DFT results

Formula & Space group & System & experiment & Theory & Result \\
\hline
trigonal HfS4Sn & P-3m1 & - & - & PBE+D3(BJ) & lowest optical phonon at the zone centre (negative if imaginary) 24.21 cm⁻¹ \\
orthorhombic Cd3Hg3Se8Zn2 & Cmm2 & ε_biax = +2.4% in the (001) plane, all other strains zero & - & r2SCAN & lowest optical phonon at the zone centre (negative if imaginary) 21.63 cm⁻¹ \\
PdAu3Sn2 & C2/m & - & - & PET-MAD-S 1.6 (machine-learned potential) & lowest optical phonon at the zone centre (negative if imaginary) 25.76 cm⁻¹ \\
monoclinic Ca4PS8Ta & C2/m & - & - & SevenNet-l3i5 (machine-learned potential) & lowest optical phonon at the zone centre (negative if imaginary) -332.8 cm⁻¹ \\
trigonal Ga8N5P3 & P3m1 & - & - & PET-OMat-S (machine-learned potential) & lowest optical phonon at the zone centre (negative if imaginary) 43.60 cm⁻¹ \\
tetragonal Al2CuIr & P4/mmm & - & - & PET-OMat-S (machine-learned potential) & lowest optical phonon at the zone centre (negative if imaginary) 112.0 cm⁻¹ \\
InGaTe2 & I222 & -4.5% biaxial strain in the (001) plane & - & PBE & lowest optical phonon at the zone centre (negative if imaginary) -34.27 cm⁻¹ \\
1T-SnSe2 & P-3m1 & at 2 GPa & - & PBE+D3(BJ) & lowest optical phonon at the zone centre (negative if imaginary) 134.5 cm⁻¹ \\
cubic STO & - & (111) plane strained biaxially by -0.75% & unstrained SrTiO3 (cubic perovskite, Pm-3m): electronic permittivity 5.1 (single crystal, ellipsometry) & PBEsol & lowest optical phonon at the zone centre (negative if imaginary) -43.84 cm⁻¹; mean electronic relative permittivity 6.343 \\
HfGeN2 & P4/mmm & - & - & PBEsol & lowest optical phonon at the zone centre (negative if imaginary) -133.0 cm⁻¹ \\
orthorhombic CoCuNiPt & Pmmm & - & - & EAM (force field) & lowest optical phonon at the zone centre (negative if imaginary) 146.0 cm⁻¹ \\
tetragonal CdO3V & P4mm & lattice fixed to that of PbVO3 & - & MACE-MPA-0 (machine-learned potential) & lowest optical phonon at the zone centre (negative if imaginary) 56.68 cm⁻¹ \\